Computed values

| Formula | Symmetry | Case | Functional | Remark | Maximum zone-center phonon frequency (no LO-TO splitting) [1/cm] | observed |
|---|---|---|---|---|---|---|
| VRe3 | Cmmm | - | PET-OMat-S (machine-learned potential) | without LO-TO splitting | 260 | - |
| ScFeS₃ | Pm3̄m, No. 221 | - | SevenNet-0 (machine-learned potential) | without LO-TO splitting | 522 | - |
| tetragonal caesium superoxide | I4/mmm, No. 139 | at p = 2 GPa | r²SCAN | without LO-TO splitting | 1202 | CsO2 (I4/mmm) at ambient pressure: highest zone-centre phonon 1136 cm⁻¹ (single crystal, Raman) |
| t-hafnium(IV) oxide | - | biaxial ε∥ = -2%, (001) plane | PBE | without LO-TO splitting | 701 | unstrained HfO2 (P21/c): highest zone-centre phonon 773 cm⁻¹ (Raman scattering) |
| CoIrSi4 | R-3m | - | PET-OMat-S (machine-learned potential) | without LO-TO splitting | 358 | - |
| HfWGeSiO₈ | P1̄, No. 2 | - | PET-MAD-S 1.6 (machine-learned potential) | without LO-TO splitting | 849 | - |
| ZnIn2S4 | - | sheet, +2.4% biaxial strain in its plane | PET-MAD-S 1.6 (machine-learned potential) | without LO-TO splitting | 376 | - |
| ZrSnS₄ | Imma, No. 74 | - | PBE | without LO-TO splitting | 315 | - |
| ordered In₀.₅Ga₀.₅Sb | P3m1, No. 156 | - | CHGNet 0.3.0 (machine-learned potential) | without LO-TO splitting | 143 | - |
| HfSSe | P3m1, No. 156 | under uniaxial strain of +1.5% in the [11̄00] direction, other dimensions fixed | rev-vdW-DF2 | without LO-TO splitting | 298 | - |
| InGaN2 | P-4m2 | -1% biaxial strain in the (001) plane | PBE | without LO-TO splitting | 603 | - |
| alpha-strontium disilicide | - | (111) biaxial strain, ε∥ = -4.5%, ε⊥ = 0 | r²SCAN | without LO-TO splitting | 485 | - |
| Ga2TeSe | R3m | at 3 GPa | MACE-MPA-0+D3(BJ) (machine-learned potential) | without LO-TO splitting | 290 | - |
| ordered Sn₀.₅Ge₀.₅Se | Cm, No. 8 | - | MACE-MPA-0 (machine-learned potential) | doubtful; without LO-TO splitting | 149 | - |
| Sn3C2Ge | Pm | - | PET-OMat-S (machine-learned potential) | without LO-TO splitting | 547 | - |
| CaAg₂O₂ | I4₁/amd, No. 141 | - | PBEsol | without LO-TO splitting | 563 | - |
| TiCo₂Bi | Fm3̄m, No. 225 | - | LDA | without LO-TO splitting | 192 | - |
| lithium metagermanate | Cmc2₁, No. 36 | (010) biaxial strain, ε∥ = +1%, ε⊥ = 0 | rigid-ion Morse (force field) | without LO-TO splitting | 910 | - |
| Ga₂AlAs₂Sb | Imm2, No. 44 | -2.25% [100] uniaxial strain | PET-OMAD-S (machine-learned potential) | without LO-TO splitting | 356 | - |
| MgCuN | F-43m | - | PET-OMat-S (machine-learned potential) | without LO-TO splitting | 338 | - |
| Cd₃Se₂Te | Cmc2₁, No. 36 | -3.6% [100] uniaxial strain | r²SCAN | without LO-TO splitting | 188 | - |
| YAu₂Cd | Fm3̄m, No. 225 | - | r²SCAN | without LO-TO splitting | 153 | - |
| BC8 elemental tin | - | - | LDA | without LO-TO splitting | 177 | Sn (beta-Sn, body-centred tetragonal, I41/amd): highest zone-centre phonon 125.1 cm⁻¹ (300 K, Raman scattering) |
| ordered SnS₁.₇₅Se₀.₂₅ | R3m, No. 160 | - | PET-MAD-S 1.6 (machine-learned potential) | without LO-TO splitting | 321 | - |